First-principles data

When Mg5HgO6 (C2/m, #12) is calculated with HSE06, the theoretical lowest direct bandgap is 3.447 eV, the Hill shear modulus is 84.36 GPa, the Young's modulus (Voigt–Reuss–Hill average) is 214.8 GPa, the Poisson's ratio (Hill) is 0.273, the longitudinal wave speed cL in a polycrystal is 6.909 km s⁻¹ and the isotropic aggregate VS is 3.861 km s⁻¹.

We ran PBEsol on TlInCl3 (R3, #146) (+1.5% biaxial strain in the (0001) plane, other dimensions held) and found that its theoretical lowest direct bandgap is 2.327 eV.

We ran r2SCAN on InAl6N7 (R3m, #160) (+0.5% uniaxial strain along [0001]) and found that its theoretical lowest direct bandgap is 1.722 eV.

We ran SCAN on In3GaP3As (Pm, #6) and found that its theoretical lowest direct bandgap is 0.720 eV.

When Ag2GeS3 (Cmc21, #36) is calculated with HSE06, the theoretical lowest direct bandgap is 1.688 eV. Measurements on Ag2GeS3 (Cmc21) find a smallest direct gap of 2.13 eV (powder, UV-vis diffuse reflectance).

When PbCdSTe (R3m, #160) is calculated with mTASK, the theoretical lowest direct bandgap is 2.278 eV.

We ran HSE06 on Ag2Bi2S3Se (C2) and found that its theoretical lowest direct bandgap is 1.281 eV.

When Ba4PbO5 (I4, #79) (+3% biaxial strain in the (001) plane, other dimensions held) is calculated with evGW0@r2SCAN, the theoretical lowest direct bandgap is 3.881 eV.